Calculated properties

Crystal, Space group, Case, experiment, Theory, Remark, Result
HfSnO4, P2/c, -, -, AM05, -, theoretical band gap 3.47 eV
ZnPd2Cu, Fm-3m, -, -, GGA-PBEsol, -, lowest optical phonon at the zone centre (negative if imaginary) 162.0 cm⁻¹
Ga3BN2P2, P3m1, -, -, GGA-PBEsol, -, energy of formation -0.29 eV per atom
cadmium palladium copper phosphide Cd2PdCuP2, P-6m2, -, -, GGA-PBEsol, -, density of states within about 0.2 eV of the Fermi level 0.402 states/eV per atom
GaIn3P3As, Pm, at 2 GPa, -, HSE, -, lowest optical phonon at the zone centre (negative if imaginary) 57.89 cm⁻¹
Ca2NiPtIn4, Amm2, -, -, r²SCAN, without LO-TO splitting, top optical phonon 195 cm⁻¹
ordered Mg0.5Hg0.5Te, P-4m2, -1% biaxial strain in the (001) plane, -, PET-OMat-S+D3(BJ) (machine-learned potential), -, "energy relative to the unstrained cell 0.638 meV/atom; mean in-plane stress, positive in tension -0.301 GPa"
Cd2Ge2As3P, C2, -, -, PET-MAD-S 1.6 (machine-learned potential), -, energy of formation -0.15 eV per atom
BiSI, C2/m, -, BiSI (Pnma): smallest direct gap 1.63 eV (room-temperature photoluminescence peak), DSH, -, theoretical smallest direct gap 2.486 eV
mercury fluoride HgF2, Fm-3m, -, volume 14.17 Å³/atom (diffraction), DFT-LDA, -, volume 13.6 Å³ per atom
Y3CuN2S2, P-4m2, -, -, LAK, -, volume 21.1 Å³ per atom
sodium niobium fluoride NaNbF6, Fm-3m, -, -, HSE, -, theoretical smallest direct gap 7.741 eV